cubic MgLu3O (Pm-3m); PBEsol; formation enthalpy: -1.2 eV atom⁻¹
monoclinic Sr3Al2As3P (C2); HSE06; cell length a: 13.49 Å; lattice parameter b: 10.40 Å; cell parameter along the c axis: 6.779 Å; calculated density: 3.999 g/cm3; average nearest-neighbour interatomic distance: 2.644 Å; β (conventional cell): 90.89 °
orthorhombic Mg2Cd2SeTe3 (Fmm2); PBEsol; orientationally averaged effective hole mass (harmonic average): 0.305 m₀; isotropic shear modulus μ (Hill approximation): 13.20 GPa; VRH Young's modulus: 35.75 GPa; Poisson's ratio from the Hill-averaged bulk and shear moduli: 0.354; longitudinal wave speed cL in a polycrystal: 3.500 km s⁻¹
tetragonal MoCo2NiAl2 (I4mm); LDA; DOS near EF (about ±0.4 eV): 0.707 states/eV per atom; largest on-site spin moment: 0.000 Bohr magnetons; spin polarization near EF: 1.86 %
orthorhombic NaTl3Br4 (Cmmm), +3% uniaxial strain along [010]; PBEsol; E_strain: 3.623 meV per atom; longitudinal stress in uniaxial tension (+) or compression (−): 1.084 GPa
tetragonal Mg2GeSiN4 (I-4); MACE-MPA-0+D3(BJ) (machine-learned potential); lowest zone-center optical phonon frequency (negative if imaginary): 255.2 cm^-1
hexagonal LiIrTe2 (P63/mmc); HSE06 (remark: doubtful); orientationally averaged effective hole mass (harmonic average): 0.458 m₀
tetragonal W5GeSi4 (P4/mmm); LDA (remark: doubtful); DOS near EF (about ±0.2 eV): 0.912 states/eV per atom
trigonal Ta4WC2N3 (P3m1); r2SCAN; phonon-limited in-plane resistivity ρab at 300 K: 17.87 μΩ-cm; c-axis resistivity due to electron-phonon scattering at 300 K: 476.1 μΩ-cm; λ: 0.265; 300 K electron mean free path: 8.955 nm
MgAlBF8 (Cm); vdW-DF2; formation enthalpy: -3.5 eV atom⁻¹
monoclinic CoTe5 (P2/m), at 3 GPa; BEEF-vdW (remark: without LO-TO splitting); top zone-centre optical mode: 218 cm^-1
4H-SiC (P63mc), +3% shear strain between [0001] and [1-100]; Tersoff (force field) (remark: without LO-TO splitting); top zone-centre optical mode: 988 cm^-1 [experimental value: unstrained SiC (3-layer polytype, F-43m): highest zone-centre phonon = 795 cm⁻¹ (Raman)]
orthorhombic NbAu5 (Cmmm); PBEsol; mean atomic volume: 17 Å³/atom
LiTiPtIn (F-43m); PBEsol; elastic stiffness c44: 96.12 GPa; Poisson's ratio from the Hill-averaged bulk and shear moduli: 0.296; longitudinal wave speed cL in a polycrystal: 4.771 km s⁻¹; transverse wave speed cT in a polycrystalline solid: 2.569 km s⁻¹; Debye temperature from elastic wave velocities: 342.1 K
rhombohedral ZnMnF6 (R-3); r2SCAN; formation enthalpy: -2.7 eV atom⁻¹
monoclinic As4Se5 (P21/m); rVV10; avg. NN distance at the Se site (2 neighbors): 2.465 Å
triclinic Be2Al2Si2P5N (P1); r2SCAN; electron effective mass: 0.48 m₀
monoclinic ScNbO4 (scandium orthoniobate) (C2/m); r2SCAN+D3(BJ)-ATM; theoretical band gap: 3.8 eV [experimental value: ScNbO4 (monoclinic wolframite-type, P2/c): band gap = 4.8 eV (powder, UV-vis diffuse reflectance)]
Sr2SnS4 (P21/m); rev-vdW-DF2; electron effective mass: 0.38 m₀
tetragonal LiBaTlSb2 (I-4m2); r2SCAN; formation enthalpy: -0.7 eV atom⁻¹
monoclinic Ba4Zn2AsP3 (Cm); HSE06; theoretical band gap: 1.2 eV
tetragonal InSn7 (I-42m); r2SCAN; lowest zone-center optical phonon frequency (negative if imaginary): 28.62 cm^-1
rock-salt indium(III) nitride; LDA; DOS near EF (about ±0.4 eV): 0.207 states/eV per atom
InAl5P4As2 (P3m1); PET-MAD-S 1.6 (machine-learned potential); lowest zone-center optical phonon frequency (negative if imaginary): 40.32 cm^-1